* KLiMoO$_4$ (P6$_3$, no. 173): an optimally tuned hybrid with spin-orbit coupling theoretical energy gap 7.61 eV
* Rb$_2$LiDyCl$_6$ (I4/m, no. 87): r2SCAN+rVV10 (remark: 4f levels left out) theoretical energy gap 5.68 eV
* K$_2$NaAlP$_2$ (Ibam, no. 72): HSE theoretical energy gap 2.35 eV
* KSbO2 (C2/c): r2SCAN+rVV10 theoretical energy gap 2.17 eV
* Cs$_3$Sb$_3$O$_8$ (P-3m1, no. 164): HSE theoretical energy gap 2.00 eV
* CaSiP2 (I-42d): HSE theoretical energy gap 2.07 eV
* GdPt3Si (P4mm): r²SCAN theoretical energy gap 0.00 eV [expt.: band gap 0 eV (metallic, no gap)]
* NaCuFe$_2$Te$_3$S (Cm, no. 8): r²SCAN theoretical energy gap 0.43 eV
* KC8Cl (P3m1): HSE theoretical energy gap 0.00 eV
* Cu$_2$N$_2$IBr (Pmn2$_1$, no. 31): HSE theoretical energy gap 2.80 eV
* RbBe$_2$(BO$_3$)F$_2$ (R32, no. 155): r²SCAN theoretical energy gap 6.76 eV [expt.: optical gap 8.18 eV (UV absorption edge)]
* SmTaON$_2$ (P2$_1$2$_1$2$_1$, no. 19): GGA-PBE (remark: 4f levels left out) theoretical energy gap 1.40 eV
* Tl$_2$P$_2$S$_6$ (Immm, no. 71): r2SCANh theoretical energy gap 2.69 eV
* CaAl2Si2-type BaMg$_2$As$_2$: HSEsol theoretical energy gap 1.62 eV
* Be$_2$AlCN (R3m, no. 160): HSE theoretical energy gap 2.09 eV
* Sc6ReO12 (R-3): r²SCAN theoretical energy gap 0.57 eV
* Cd$_2$Al$_2$Te$_5$ (P1, no. 1): HSE theoretical energy gap 2.36 eV
* Rb$_4$SnO$_4$ (P-1, no. 2): GGA-PBE theoretical energy gap 2.17 eV
* Pb2HfTiO6 (Cm): HSE theoretical energy gap 3.90 eV
* Hg3Se2Cl2 (I213): HSE06+D3 theoretical energy gap 2.88 eV [expt.: band gap 3.2 eV (diffuse reflectance)]
* LiBaP (P6$_3$/mmc, no. 194): HSE theoretical energy gap 1.69 eV
* WRuB (Pnma), no spin: r²SCAN theoretical energy gap 0.00 eV
* Mo2MnB2 (P4/mbm): GGA-PBE theoretical energy gap 0.00 eV
* Li$_4$VF$_7$ (F-43m, no. 216): r2SCAN+U theoretical energy gap 1.88 eV